DFT results

With GW (G0W0 from PBE), we obtain for cubic CsCdCl3 (Pm-3m) a calculated direct gap Eg,dir of 4.526 eV. Experimentally, CsCdCl3 (P63/mmc) has an optical gap of 4.75 eV (optical absorption).

With EAM (force field), we obtain for Fe₄PtNi₅ (#10) (ε_biax = -3% in the (100) plane) an energy difference ΔE with respect to the unstrained lattice of 21.39 meV per atom and a mean in-plane normal stress in the tension-positive convention of -10.33 GPa.

With DFT-PBEsol, we obtain for Ca₂TiSnO₆ (#123) (pressure: 3 GPa) a cell volume per atom of 12.0 Å3/atom.

With DFT-PBEsol, we obtain for double perovskite Rb₂AgSbCl₆ a cell volume per atom of 28.9 Å3/atom.

With DFT-PBE, we obtain for LuBiAl₂O₆ (#123) (pressure: 2.5 GPa) a calculated Eg of 2.85 eV.

Calculations on HfZr₂VN₄ (#25) with DFT (LDA) (remark: doubtful: it includes the strain energy of another functional's geometry) yield an E_f of -1.88 eV atom⁻¹.

With DFT-PBEsol, we obtain for rock-salt HfC (#225) a cell volume per atom of 12.3 Å3/atom.

With MACE-MPA-0 (machine-learned potential), we obtain for K3TaNb2O9 (Cmmm) (+1.6% biaxial strain in the (001) plane, other dimensions held) an energy difference ΔE with respect to the unstrained lattice of 8.484 meV per atom and a mean in-plane normal stress in the tension-positive convention of 6.153 GPa.

Calculations on Y₂GeTiO₆ (#155) with DFT-PBEsol yield a calculated direct gap Eg,dir of 0.807 eV.

Calculations on AuCo₄In₃ (#187) (pressure: 7.5 GPa) with DFT-PBEsol yield a ΔV/V0 of -6.250 %.

With DFT-PBE, we obtain for Ta₂TiNbO₈ (#44) (same cell size and shape as Ta₂TiVO₈) a calculated Eg of 0.00 eV.

With PBE+U, we obtain for Sr₂La₂V₄O₁₁ (#1) an a of 3.945 Å, a b-axis lattice constant of 8.116 Å and a c of 8.738 Å.

With PBE+D3(BJ), we obtain for Mo₃TaS₈ (#187) an electronic DOS in a window of about ±0.4 eV centered on the Fermi energy of 0.175 states/eV per atom.

With DFT-PBEsol, we obtain for a sheet of W2MoReSeS7 an electronic DOS in a window of about ±0.2 eV centered on the Fermi energy of 0.460 states/eV per atom, a spin polarisation in the vicinity of the Fermi level of 32.59 % and a largest on-site spin moment of 0.316 Bohr magnetons.

With SevenNet-0 (machine-learned potential), we obtain for NbZr₂SiO₈ (#82) (remark: without LO-TO splitting) a highest-frequency Γ mode without LO–TO splitting of 771 cm^-1.

Calculations on InGaS₂ (#160) with r2SCAN+D3(BJ) yield a calculated Eg of 1.47 eV.

With Stillinger-Weber (force field), we obtain for CdHgSTe (#156) (ε_biax = +0.8% in the (0001) plane) a frequency of the lowest Γ-point optical mode (negative values denote imaginary frequencies) of 55.63 cm^-1.

With SevenNet-l3i5 (machine-learned potential), we obtain for Zr₅AgSn₃ (#193) (remark: without LO-TO splitting) a highest-frequency Γ mode without LO–TO splitting of 195 cm^-1.

Calculations on a two-dimensional crystal of PtSe₂ (strained +0.75% along both in-plane axes) with PET-OMat-S (machine-learned potential) yield a frequency of the lowest Γ-point optical mode (negative values denote imaginary frequencies) of 167.8 cm^-1.

With EAM (force field), we obtain for WPt (#123) (-3% axial strain in the [110] direction) a cell volume per atom of 16.7 Å3/atom.

Calculations on LaTlSSe (R3m) with DFT (r2SCAN) (remark: doubtful: it includes the strain energy of another functional's geometry) yield an E_f of -1.72 eV atom⁻¹.

Calculations on MnOF (Pnma) with rev-vdW-DF2 yield a longest Mn bond length in the first coordination shell of 2.104 Å.

With PBE+U, we obtain for Na₂Co₃TaO₈ (#1) a cell volume per atom of 12.0 Å3/atom.

With DFT-PBE, we obtain for Ta₃W₃N₄ (#99) an E_f of -0.64 eV atom⁻¹.